Hf6NiBi2 in P-62m was studied in LDA, where its mean density of states in a window of roughly ±0.2 eV centred on EF equals 0.645 states/eV per atom.
FeCo2B in Pnma (+2.4% biaxial strain in the (010) plane) was studied in PET-OMat-S (machine-learned potential), where its energy relative to the unstrained structure equals 9.925 meV per atom and its avg. in-plane stress (+ = tension) equals 6.841 GPa.
Ag4Sn in C2/m was studied in PET-MAD-S 1.6 (machine-learned potential) (remark: doubtful), where its G_VRH equals 15.35 GPa, its Young's modulus (Voigt–Reuss–Hill average) equals 43.14 GPa, its Poisson's ratio νH in the Hill approximation equals 0.406, its vL (polycrystal) equals 3.143 km/s, its transverse acoustic velocity vT in polycrystalline form equals 1.253 km/s and its Debye temperature from elastic wave velocities equals 159.2 K.
Within PET-OMat-S (machine-learned potential), Mn3CoPtNi7 in Pmm2 is found to have an atomic volume of 11.7 A^3/atom.
Within GGA-PBEsol, Sr3Au6Zn3AlGa2 in F222 is found to have an atomic volume of 21.0 A^3/atom.
Ag2Cr2O7 in C2/m was studied in SevenNet-0 (machine-learned potential) (remark: without LO-TO splitting), where its ω_max(Γ) equals 874 cm⁻¹.
RuCo6 in C2/m (+1% (100) biaxial strain) was studied in r²SCAN, where its magnetic moment equals 1.76 μB/atom.
Zr8Au2GaPd in P422 was studied in PET-OMat-S (machine-learned potential), where its atomic volume equals 20.8 A^3/atom.
Within r2SCAN+D3(BJ), C4N5S3 in P-1 (at p = 6 GPa) is found to have an a of 3.859 Å, a unit-cell edge length b of 7.978 Å, a lattice parameter c of 9.355 Å, a calculated density of 2.642 g/cc, an average nearest-neighbour interatomic distance of 1.423 Å and a shortest S nearest-neighbour distance of 1.612 Å. In experiments on C4N5S3 (P-1), a = 4.446, b = 8.407, c = 9.671 Å (single crystal, 293 K, single-crystal X-ray diffraction, on the paper's own axes).
ordered Ge0.25Si0.75 in P-4m2 was studied in MACE-MPA-0 (machine-learned potential), where its single-crystal elastic constant C44 equals 59.31 GPa, its Poisson's ratio νH in the Hill approximation equals 0.260, its empirically estimated Vickers hardness equals 6.897 GPa, its vL (polycrystal) equals 6.750 km/s, its transverse acoustic velocity vT in polycrystalline form equals 3.844 km/s and its Debye temperature from elastic wave velocities equals 460.6 K.
Within rev-vdW-DF2, Sn4CGe3 in P3m1 (+5.4% shear deformation between [0001] and [1-100]) is found to have a mean density of states in a window of roughly ±0.2 eV centred on EF of 0.254 states/eV per atom.
Within r²SCAN, ZnS in P6_3mc (+1% (0001) biaxial strain) is found to have a computed Eg^dir of 2.614 eV. Experimentally, unstrained ZnS (zinc blende, F-43m) has a band gap of 3.68 eV (direct, bulk).
SrScS2 in Imma (P-1 site ordering) was studied in PET-OMat-S (machine-learned potential), where its formation energy from the elements equals -1.87 eV/atom.
KTlO in C2/m was studied in r²SCAN, where its computed band gap equals 1.49 eV.
Within r2SCAN+SOC, CuInSn6 in R-3 (-1.2% [1-100] uniaxial strain) is found to have a mean density of states in a window of roughly ±0.2 eV centred on EF of 0.476 states/eV per atom.
Ba2Au5Sb2As in P-4m2 was studied in r²SCAN, where its a equals 5.155 Å, its lattice parameter c equals 9.853 Å, its calculated density equals 10.01 g/cc and its average nearest-neighbour interatomic distance equals 2.897 Å.
Within GGA-PBEsol, CoCu2 in P21/m (remark: not the ground state) is found to have a mean density of states in a window of roughly ±0.4 eV centred on EF of 1.385 states/eV per atom and a maximum spin magnetic moment on a single atom of 0.928 Bohr magnetons.
CuIn4 in Im-3m was studied in PET-OMat-S (machine-learned potential), where its incompressibility equals 44 GPa.
Within PET-MAD-S 1.6 (machine-learned potential), RbPbRhF6 in F-43m is found to have an atomic volume of 14.7 A^3/atom.
Sr4MgS5 in I4/mmm was studied in r²SCAN, where its conduction-band effective mass equals 0.45 m_0.
ordered Mg0.5Zn0.5Na2SiSe4 in Amm2 was studied in r²SCAN, where its atomic volume equals 26.6 A^3/atom.
Within MS1, SrRh4P3 in P4/mmm (+2.4% shear strain between [110] and [001]) is found to have a mean density of states in a window of roughly ±0.2 eV centred on EF of 0.316 states/eV per atom.
Within GGA-PBEsol, Ni4InSn2Sb in I4/mmm is found to have an atomic volume of 17.4 A^3/atom.
V4ZnAlC2 in P-6m2 (uniaxial ε_[1-100] = +3%, ε⊥ = 0) was studied in CHGNet 0.3.0 (machine-learned potential), where its energy relative to the unstrained structure equals 5.927 meV per atom and its uniaxial tensile stress (negative in compression) equals 5.093 GPa.
SnZn2SeTe2 in P3m1 was studied in LC-ωPBE, where its computed band gap equals 5.00 eV.
HgGaCl4 in P-1 (at 1 GPa) was studied in HSE06+D3, where its computed Eg^dir equals 4.045 eV.
Ti8CuPdZn2 in I4/mmm was studied in PET-OMAD-S (machine-learned potential), where its lowest optical phonon frequency at Γ (imaginary shown as negative) equals 93.35 cm⁻¹.
Nb2Mo3 in R-3m was studied in r2SCAN-L (remark: doubtful: it includes the strain energy of another functional's geometry), where its formation energy from the elements equals -0.12 eV/atom.
Ag2BiAlSe4 in C2/m was studied in PET-OMat-S (machine-learned potential), where its atomic volume equals 22.8 A^3/atom.
Cd5ZnS2Te4 in Cm (-1.5% (001) biaxial strain) was studied in GGA-PBEsol, where its mh* (harmonic average over directions) equals 0.160 m_0, its energy relative to the unstrained structure equals 3.842 meV per atom and its avg. in-plane stress (+ = tension) equals -1.265 GPa.
ordered Cs0.5Rb0.5BrF2 in R-3m was studied in LDA (remark: doubtful: it relaxed to a cell whose proportions differ from the given one's by over 8%), where its lowest optical phonon frequency at Γ (imaginary shown as negative) equals 76.93 cm⁻¹.
Na2SnBrI3 in I4mm (at p = 3 GPa) was studied in PET-OMAD-S (machine-learned potential), where its atomic volume equals 35.7 A^3/atom.